Computed values

## Zn2WO4 (space group C2/c), (001) surface, 8.7 Å slab
SOGGA results
remark: doubtful: the cells may differ in a second way, such as a distortion that only some of them made, so their differences needn't come from the stated change
CBM depth below vacuum: 3.6 eV

## FePdNi4 (space group C2/m), (100) surface, 3.8 Å slab
r²SCAN results
surface energy: 2.3 J/m^2

## AgGaP2Se6 (space group P-31c), 2D slab, 2 ML
r2SCAN+D3(BJ) results
CBM depth below vacuum: 4.5 eV

## Cu2CdSiS2Se2 (space group P1)
B3LYP results
theoretical electronic band gap: 2.2 eV

## In8Al, (100) film, about 10 Å thick, with Ga for the outermost In
optB88-vdW results
WF: 3.9 eV

## FeBi2F8 (space group C2/m), (001) surface, 8.8 Å slab
WC results
net magnetic moment μ: 0.4 Bohr magnetons per atom

## InGa2As3 (space group Pmm2), neutral gallium vacancy (site 2 of 3), 24-atom supercell, referenced to the pure elements
r²SCAN results
remark: doubtful
formation energy E_f: 3.5 eV

## M-YTaO4 (space group C2/c)
LDA results
remark: doubtful: it includes the strain energy of another functional's geometry
E_f: -3.6 eV/atom
experiment: formation enthalpy = -2067 kJ/mol (powder, 298 K, oxide melt solution calorimetry)